Static dielectric constant, by material and method

cubic ZrO2 (Fm-3m). Calculations give 38.41 with r²SCAN+D3(BJ)-ATM, 39.78 with r²SCAN, 48.32 with PBE, 37.76 with r²SCAN+D3(BJ), 36.11 with LDA and 40.34 with PBEsol. Experiment gives 27.2 (cubic) and 29.3 (cubic).

low-BaSi2O5. Calculations give 7.68 with r²SCAN, 7.52 with r²SCAN+D4, 7.51 with HSE06+D3, 8.89 with PBE, 8.4 with PBEsol, 8.22 with HSE06, 8.12 with PBE0 and 7.83 with LDA. In the lab it is 6.7 (polycrystal, 92% dense, Hakki-Coleman resonator).

NdTaO4 (C2/c). Calculations give 19.7 with r²SCAN and 17.9 with r²SCAN0. Measurements give 18.7 (M-type fergusonite, I2/a, ceramic, 300 K, infrared reflectivity fit).

Li4GeO4 (Cmcm). Calculations give 6.81 with r²SCAN, 7.397 with PBE and 7.12 with PBEsol. Experiment gives 6.99 (powder, Hakki-Coleman microwave resonator).

β-MnO2. Calculations give 21.9 with r²SCAN+U and HSE06 and 24 with PBEsol+U. Measurements give 12.8 (pyrolusite).

Sr(N3)2 (Fddd). Calculations give 6.51 with PBEsol, 6.13 with LDA, 6.64 with HSE06, 6.93 with PBE, 6.14 with r²SCAN, 6.58 with PBE0, 6.61 with PBE+D3 and 6.06 with r²SCAN+D3. In the lab it is 8.3.

perovskite LuCrO3. Calculations give 15.6 with r²SCAN+U and HSE06. Experiment gives 20 (polycrystal, impedance spectroscopy).

trigonal Se (P3221). Calculations give 28 with PBEsol, 11.9 with r²SCAN+rVV10, 5.4 with PBE0, 10.7 with r²SCAN+D4, 8.74 with r²SCAN, 10.3 with PBE, 11.5 with HSE06+D3 and 5.49 with HSE06. Measurements give 8.5 (hexagonal (grey, metallic), at 3.3 cm wavelength).